TiSiO₄ (titanium orthosilicate) (P4₁22) by DFT (r2SCAN) (remark: doubtful) -> hole mass (harmonic mean over directions) 1.463 m_e
WSTe (P6̄m2), ε_[112̄0] = +3.6%, uniaxial by MACE-MPA-0+D3(BJ) (machine-learned potential) -> energy relative to the unstrained cell 11.26 meV/atom, uniaxial stress, positive in tension 4.648 GPa
hexagonal close-packed potassium metal by DFT (PBE) -> volume 73.7 Å³ per atom; vs experiment: K (Im-3m): volume = 75.62 Å³/atom (diffraction)
Zn₃O₄ (Fd3̄m), (111) biaxial strain, ε = +1.2% by DFT (PBEsol) -> lattice constant a 8.443 Å, density 5.744 g/cm³, mean distance to the nearest neighbour 1.976 Å, shortest distance from Zn to its first shell of neighbours 1.944 Å, longest distance from Zn to its first shell of neighbours 2.043 Å, strain normal to the (111) plane -1.125 %
ScSe (scandium monoselenide) (F4̄3m) by PET-MAD-S 1.6 (machine-learned potential) (remark: doubtful: it includes the strain energy of another functional's geometry) -> energy relative to the P-3m1 structure 263.2 meV/atom
Ta₂Nb₂VN₅ (Imm2), pressurized to 2 GPa by DFT (LDA) -> theoretical band gap 0.00 eV
cubic antiperovskite Ca₃SnO, (001) biaxial strain, ε = +0.75% by DFT (PBE) -> lowest optical phonon at the zone centre (negative if imaginary) 106.8 cm⁻¹
HfReS2Te2 (P3m1) by PBE+D3(BJ) -> density of states within about 0.2 eV of the Fermi level 0.763 states/eV per atom
ordered TiSi₀.₅Ge₀.₅ (P2/m) by DFT (PBEsol) -> formation energy -0.58 eV per atom
HfGeSi₂O₈ (P2) by DFT (r2SCAN) -> volume 10.2 Å³ per atom
Zr₃V₂N₅ (Immm) by MACE-MPA-0 (machine-learned potential) -> bulk modulus 223 GPa
Al3Ga3WO12 (R3) by DFT (LDA) -> volume 9.3 Å³ per atom
Ta2NbC3 (C2/c) by PET-OMat-S (machine-learned potential) -> shear modulus (Hill average) 173.0 GPa, Young's modulus (Hill average) 436.6 GPa, highest zone-centre vibration of the computed cell 652.3 cm⁻¹, energy relative to the Immm order 0.041 meV/atom, Poisson's ratio (Hill average) 0.262, longitudinal speed of sound in a polycrystal 6.680 km/s
ordered In₀.₅GaAl₀.₅O₃ (R3) by SevenNet-0 (machine-learned potential) -> volume 10.4 Å³ per atom
MoWAl (I4mm), in the MoCrAl lattice by DFT (PBEsol) -> theoretical band gap 0.00 eV
NaScAl4 (Pm) by PW91 -> density of states within about 0.2 eV of the Fermi level 0.485 states/eV per atom
ordered Pb₂ZnSe₂Te₀.₅S₀.₅ (Amm2) by MACE-MPA-0 (machine-learned potential) -> volume 29.2 Å³ per atom
ordered Cd₀.₅Zn₀.₅S (Cm), under +1.8% shear between [100] and [010] by Stillinger-Weber (force field) -> energy relative to the unstrained cell 0.736 meV/atom, shear stress 0.592 GPa
ScAu₂ (I4/mmm) by DFT (PBE) -> formation energy -0.83 eV per atom; vs experiment: formation enthalpy = -250.2 kJ/mol (high-temperature direct synthesis calorimetry)
Zr₂Te₃ (R3̄) by DFT (PBE) -> density of states within about 0.2 eV of the Fermi level 0.469 states/eV per atom
beta-InGaO₃, under biaxial strain of +1.6% in the (001) plane, other dimensions fixed by DFT (LDA) -> electron effective mass 0.19 electron masses
ordered Hf₀.₂₅Zr₀.₇₅O₂ (Amm2), (010) biaxial strain, ε = +0.5% by DFT (PBE) (remark: doubtful) -> hole mass (harmonic mean over directions) 1.221 m_e
PtAl (R-3m) by DFT (PBE) -> volume 15.2 Å³ per atom
InGa₂Al₃N₆ (P3m1), (112̄0) biaxial strain, ε = -1.6% by HSE06@PBE -> theoretical smallest direct gap 2.288 eV